Relaxed structures from a DFT study of GaN (P63mc) with Pb on 1.39% of the Ga sites (6.1×10²⁰ cm⁻³); periodic array of neutral dopants, at the undoped r2SCAN lattice

They can include metastable forms, forms that only their symmetry keeps from distorting, and reference structures, such as a clean host or a free molecule. Many lattices were held, and may come from another functional.

A doped cell (71 Ga, 72 N and 1 Pb atoms, net moment 1 μB), relaxed in r2SCAN on the undoped crystal's lattice:
144
Lattice="0 11.0292 0 -9.5516 5.5146 0 0 0 15.5533" pbc="T T T"
Ga 0 1.838 0.001
N -1.611 4.608 1.926
N -6.347 7.363 1.926
N -3.184 7.353 1.942
N -7.941 10.123 1.926
N -1.594 10.088 1.926
N -6.368 12.867 1.942
N -3.204 12.877 1.926
N -7.958 15.602 1.926
N 0 1.838 1.973
N -4.778 4.597 1.951
N 0 7.351 1.951
N -4.774 10.111 1.951
Ga 0 3.719 2.53
Ga -7.923 6.412 2.53
Ga -1.629 11.927 2.53
Ga -3.184 3.676 2.583
Ga -4.769 6.433 2.586
Ga -1.595 6.44 2.586
Ga -6.368 9.191 2.583
Ga -3.188 9.185 2.586
Ga 0 9.191 2.583
Ga -4.783 11.948 2.586
Ga -7.957 11.955 2.586
Ga -6.364 14.7 2.586
N 0 3.933 4.443
N -7.738 6.305 4.443
N -1.814 11.82 4.443
N -3.173 3.67 4.543
N -4.735 6.42 4.54
N -1.6 6.476 4.54
N -6.379 9.185 4.543
N -3.216 9.163 4.54
N 0 9.204 4.543
N -4.816 11.935 4.54
N -7.951 11.99 4.54
N -6.336 14.677 4.54
Pb 0 1.838 5.208
Ga -4.767 4.59 5.179
Ga -1.616 4.654 5.183
Ga -6.306 7.344 5.183
Ga -3.184 7.353 5.19
Ga 0 7.363 5.179
Ga -4.785 10.105 5.179
Ga -1.63 10.061 5.183
Ga -7.936 10.168 5.183
Ga -6.368 12.867 5.19
Ga -3.246 12.859 5.183
Ga -7.921 15.575 5.183
N -7.954 4.597 7.14
N -4.77 4.592 7.137
N -1.587 4.599 7.14
N -6.367 7.347 7.14
N -3.184 7.353 7.143
N 0 7.36 7.137
N -7.964 10.114 7.14
N -4.782 10.107 7.137
N -1.598 10.112 7.14
N -6.368 12.867 7.143
N -3.185 12.862 7.14
N 0 1.838 7.462
Ga -6.361 3.673 7.781
Ga -3.177 3.673 7.78
Ga -4.77 6.429 7.781
Ga -1.591 6.441 7.781
Ga -6.374 9.187 7.78
Ga -3.191 9.188 7.781
Ga 0 9.198 7.78
Ga -4.782 11.944 7.781
Ga -7.961 11.956 7.781
Ga 0 3.72 7.852
Ga -7.922 6.412 7.852
Ga -1.63 11.927 7.852
N -6.366 3.675 9.731
N -3.18 3.674 9.735
N -4.773 6.433 9.731
N -1.593 6.436 9.731
N -6.371 9.189 9.735
N -3.186 9.189 9.731
N 0 9.195 9.735
N -4.778 11.948 9.731
N -7.959 11.951 9.731
N 0 3.704 9.79
N -7.936 6.42 9.79
N -1.616 11.935 9.79
Ga 0 1.838 10.365
Ga -4.775 4.595 10.365
Ga -1.601 4.606 10.393
Ga -6.354 7.355 10.393
Ga -3.184 7.353 10.366
Ga 0 7.354 10.365
Ga -7.951 10.121 10.393
Ga -4.776 10.11 10.365
Ga -1.597 10.097 10.393
Ga -6.368 12.867 10.366
Ga -3.198 12.87 10.393
Ga -7.955 15.612 10.393
N -3.189 1.84 12.338
N 0 1.838 12.326
N -4.777 4.596 12.315
N -1.597 4.599 12.338
N -6.362 7.355 12.338
N -3.184 7.353 12.316
N 0 7.351 12.315
N -7.955 10.114 12.338
N -4.774 10.111 12.315
N -1.593 10.104 12.338
N -6.368 12.867 12.316
N -7.959 15.619 12.338
Ga -1.591 0.92 12.961
Ga -6.362 3.673 12.959
Ga -3.19 3.68 12.962
Ga 0 3.675 12.961
Ga -7.961 6.434 12.961
Ga -4.77 6.43 12.959
Ga -1.592 6.44 12.959
Ga -6.362 9.194 12.962
Ga -3.189 9.188 12.959
Ga 0 9.184 12.962
Ga -4.781 11.945 12.959
Ga -7.96 11.955 12.959
N -1.593 0.919 14.918
N -6.362 3.674 14.907
N -3.19 3.68 14.906
N 0 3.677 14.918
N -7.959 6.433 14.918
N -4.77 6.43 14.907
N -1.591 6.44 14.907
N -6.362 9.194 14.906
N -3.19 9.188 14.907
N 0 9.184 14.906
N -4.781 11.944 14.907
N -7.96 11.955 14.907
Ga -1.601 4.602 15.535
Ga -6.357 7.357 15.535
Ga -3.184 7.353 15.547
Ga -7.951 10.117 15.535
Ga -1.593 10.099 15.535
Ga -6.368 12.867 15.547
Ga -3.194 12.872 15.535
Ga -7.958 15.614 15.535
Ga -4.777 4.596 15.552
Ga 0 7.351 15.552
Ga -4.774 10.111 15.552
